| Crystal | Symmetry | Theory | Elastic constant C33 [GPa] | Elastic constant C44 [GPa] | Elastic constant C66 [GPa] | experiment |
|---|---|---|---|---|---|---|
| B20 cobalt monosilicide | - | BLYP | 255 | 99.3 | 99.3 | C44 115.9 GPa (single crystal, 300 K) |
| Tm1 Zn1 | Pm3̄m | vdW-DF3-opt2 | 98.5 | 48.3 | 48.3 | C44 52.2 GPa (300 K) |